r2SCANh predicts that SrB6 in #221 has a computed minimum direct band gap of 0.45 eV. In experiments on it, the band gap is 1.15 eV (cubic hexaboride, single crystal, ARPES). OFR2 predicts that rocksalt AgF in #225 (remark: the same as its TO mode, since it is a metal in this method) has an ωLO(q → 0) of 193 1/cm. When it is measured, the zone-centre LO phonon is 9.6 THz (NaCl structure). PBEsol gives Cs2CuCl4 in #62 a mean atomic volume of 31.7 Å³ per atom. In experiments on Cs2CuCl4 (Pnma), the volume is 32.85 Å³/atom (diffraction). RPBE predicts that Zr2Co in I4/mcm has a magnetic moment of 0.00 μB per atom. BLYP predicts that BaSm2CuO5 in #62 (remark: in its own antiferromagnetic order; 4f moments left out) has a magnetic moment of 0.00 μB per atom. r2SCAN gives rocksalt CaTe an enthalpy of formation of -1.92 eV per atom. Measurements on CaTe (Fm-3m) find a formation enthalpy of -272.1 kJ/mol. PBE+U predicts that FeI2 in #164 has an enthalpy of formation of -0.40 eV per atom. Experiment gives FeI2 (P-3m1) a formation enthalpy of -25 kcal/mol, or -0.361 eV/atom (298 K). r2SCAN predicts that orthorhombic PdS2 has a mean atomic volume of 20.1 Å³ per atom. Experiment gives it a volume of 18.99 Å³/atom (diffraction). r2SCAN+D3 predicts that C15 ZrCo2 in Fd-3m has a mean atomic volume of 13.7 Å³ per atom. Measurements on it find a volume of 13.89 Å³/atom (diffraction). PBE0 predicts that Rb3Sb2Br9 in #164 (r2SCAN+rVV10 optimized structure) has a computed energy band gap of 2.96 eV. Experiment gives it an optical gap of 2.48 eV (at an unstated temperature). LDA predicts that La2Ti2O7 in #4 has a unit-cell edge length a of 7.696 angstrom, a b-axis lattice constant of 5.459 angstrom, a length of lattice vector c of 12.843 angstrom and a unit cell parameter beta of 98.64 deg. In the lab, it shows a = 7.81, b = 5.55, c = 13.02 Å (X-ray diffraction, on the paper's own axes). BEEF-vdW gives V5Ge3 in I4/mcm a magnetic moment of 0.00 μB per atom.